Computed values

Calculations on CaCTeO5 (space group Pbca, No. 61) with DFT (r2SCAN) yield a cell volume per atom of 12.8 A^3/atom. In the lab, it shows a volume of 12.92 Å³/atom (diffraction). Calculations on ordered AgGaSe1.5S0.5 (space group C2, No. 5) with r2SCANh yield a cell volume per atom of 23.9 A^3/atom. Calculations on AgBiP2S6 (space group P-1) with r2SCAN+rVV10 yield a cell volume per atom of 21.9 A^3/atom. Experiment gives AgBiP2S6 (P-1) a volume of 21.67 Å³/atom (293 K, diffraction). With DFT (r2SCAN), we obtain for Mg2BiN (space group P63/mmc, No. 194) a cell volume per atom of 17.5 A^3/atom.